Simulation summary

KPbP (Imma) by LDA -> V/N 26.3 Å³ per atom
Na₆SbPS₈ (P-4) by MACE-MPA-0 (machine-learned potential) -> V/N 23.1 Å³ per atom
PbGe (F-43m) by LDA -> V/N 29.3 Å³ per atom
orthorhombic indium orthovanadate by LDA -> V/N 13.0 Å³ per atom [expt.: volume = 13.53 Å³/atom (diffraction)]
hexagonal cesium magnesium trichloride (P6₃/mmc) by PET-MAD-S 1.6 (machine-learned potential) -> V/N 28.6 Å³ per atom
Li4ClF3 (Pm-3m) by GGA-PBE -> V/N 10.9 Å³ per atom
Sc₂VN₃ (P-3m1) by r2SCAN+D3(BJ) -> V/N 10.1 Å³ per atom
Al₆PSb₃As₂ (Pm) by GGA-PBEsol -> V/N 25.5 Å³ per atom